rocksalt hafnium(IV) carbide | LAK | density of electronic states g(E) within roughly 0.2 eV on either side of the Fermi level: 0.108 states/eV per atom | G_Hill: 198.7 GPa | isotropic Young's modulus in the Voigt–Reuss–Hill (VRH) scheme: 471.3 GPa | stiffness matrix element C11: 527.5 GPa | stiffness matrix element C12: 111.1 GPa | stiffness matrix element C44: 192.7 GPa [lab value: shear modulus 193 GPa (polycrystal, 298 K, C/Hf 0.967, adjusted to zero porosity), Young's modulus 480 GPa (ceramic), C11 500 GPa (B1 NaCl, 298 K), C12 114 GPa (B1 NaCl, 298 K), C44 180 GPa]
SnCuCo (P63/mmc, hexagonal) | MACE-MPA-0 (machine-learned potential) | formation energy per atom: 0.13 eV/atom
4H-germanium, -3% biaxial strain in the (10-10) plane | PET-MAD-S 1.6 (machine-learned potential) (remark: without LO-TO splitting) | maximum zone-center phonon frequency (no LO-TO splitting): 308 cm⁻¹ [lab value: unstrained Ge (diamond, Fd-3m): highest zone-centre phonon 300.7 cm⁻¹ (single crystal, 298 K, Raman scattering)]
InGa2AlS6 (R3) | HSE06@PBE | theoretical lowest direct bandgap: 2.215 eV
Ti2N2ClBr (Pmm2, orthorhombic) | optB88-vdW | CBM effective mass: 0.36 m_0
yttrium monoaluminate (Imma, orthorhombic) | PBE | lowest optical-branch frequency at the BZ center (negative for an imaginary mode): 111.2 cm⁻¹
Ti2Nb5 (C2/m), -1% biaxial strain in the (001) plane | PBE | mean atomic volume: 17.7 Å^3/atom
Tm3Ni3Pb4 (I-43d) | PBE | formation energy per atom: -0.30 eV/atom
Ta2SrLi2O7 (I4/mmm, tetragonal), +1.2% biaxial strain in the (001) plane | SevenNet-l3i5 (machine-learned potential) | mean atomic volume: 12.4 Å^3/atom [lab value: unstrained Ta2SrLi2O7 (I4/mmm): volume 11.83 Å³/atom (diffraction)]
Al8C3Si3 (Cm) | MACE-MPA-0 (machine-learned potential) | mean atomic volume: 15.0 Å^3/atom
ordered Ge0.125Si0.875 (R3m, rhombohedral), -0.75% biaxial strain in the (0001) plane | MACE-MPA-0 (machine-learned potential) | mean atomic volume: 20.5 Å^3/atom
barium indium tantalate (P4/mmm, tetragonal) | PBEsol | theoretical band-gap energy: 0.62 eV
W3Pt2Al4 (C222), on the lattice of W3Cu2Al4 | PBEsol | average nearest-neighbor distance ⟨dNN⟩: 2.604 Å | mean distance d_avg of the 10 nearest atoms from the Pt site: 2.686 Å
wurtzite tin monocarbide | HSE06+SOC | theoretical lowest direct bandgap: 1.806 eV
columbium | PBEsol | density of electronic states g(E) within roughly 0.2 eV on either side of the Fermi level: 1.543 states/eV per atom | Fermi velocity averaged over the Fermi surface: 5.536 10⁵ m/s
NbSeI2, sheet | AM05 | E_vac − E_VBM: 4.96 eV
IrRu2NbO8 (Imm2, orthorhombic) | PBE | density of electronic states g(E) within roughly 0.4 eV on either side of the Fermi level: 0.496 states/eV per atom
ordered Ta0.5Nb0.5C (P-6, hexagonal) | PBEsol (remark: doubtful: it includes the strain energy of another functional's geometry) | formation energy per atom: -0.12 eV/atom
Ti2CSi (R-3m), +1.6% biaxial strain in the (0001) plane, other dimensions held | SevenNet-l3i5 (machine-learned potential) | energy relative to the unstrained structure: 6.931 meV atom⁻¹ | direction-averaged in-plane stress σip (positive for tension): 5.155 GPa
wurtzite magnesium telluride (P63mc, hexagonal) | PBE (remark: without LO-TO splitting) | maximum zone-center phonon frequency (no LO-TO splitting): 255 cm⁻¹
AlGa2InP4 (Cm, monoclinic), +2% biaxial strain in the (010) plane | PBE | mean atomic volume: 22.8 Å^3/atom
ScLiN2Br2 (P21/c, monoclinic) | PBEsol | formation energy per atom: -1.05 eV/atom
AlInO3 (P63/mmc, hexagonal) | PET-OMat-S (machine-learned potential) | lowest optical-branch frequency at the BZ center (negative for an imaginary mode): 91.29 cm⁻¹
LuSe (P63/mmc) | BLYP | N(EF): 0.716 states/eV per atom | Fermi velocity averaged over the Fermi surface: 4.329 10⁵ m/s
NiPdTi2Si4 (Pm, monoclinic), +6.75% shear strain between [010] and [001] | revPBE | density of electronic states g(E) within roughly 0.2 eV on either side of the Fermi level: 0.327 states/eV per atom
MoCrO6, sheet, -1% biaxial strain in its plane | LDA | directional harmonic mean hole mass ⟨1/mh*⟩⁻¹: 0.996 m_0 | energy relative to the unstrained structure: 1.437 meV atom⁻¹ | mean in-plane 2D stress (positive = tensile): -1.404 N/m
hcp copper, at 4.5 GPa | r2SCAN | cell parameter a: 2.512 Å | lattice parameter c: 4.098 Å | mass density: 9.425 g cm⁻³ | average nearest-neighbor distance ⟨dNN⟩: 2.510 Å | mean distance d_avg of the 12 nearest atoms from the Cu site: 2.511 Å [lab value: Cu (Fm-3m) at ambient pressure: density 8.933 g/cm³ (polycrystal, drawn wire)]
TiNbN2 (P2/m) | LDA | mass density: 7.196 g cm⁻³ | average nearest-neighbor distance ⟨dNN⟩: 2.108 Å | cell parameter a: 5.263 Å | length of lattice vector b: 3.007 Å | lattice parameter c: 7.384 Å | conventional unit cell angle β: 90.50 deg
Bi3Sb5 (R3m, rhombohedral), +4.5% shear strain between [0001] and [11-20] | PET-OMat-S+D3(BJ) (machine-learned potential) | energy relative to the unstrained structure: 5.064 meV atom⁻¹ | shearing stress: 1.080 GPa
ZrCr2CN2 (I4mm, tetragonal), -2.4% biaxial strain in the (001) plane | PBEsol | net magnetization: 0.54 μ_B/atom
Hf2SSeTe2 (P3m1, trigonal), P3m1 order with 10% unlike pairs | optB88-vdW (remark: doubtful: it includes the strain energy of another functional's geometry) | formation energy per atom: -1.22 eV/atom
CeOTe (F-43m, cubic) | LDA | formation energy per atom: -1.28 eV/atom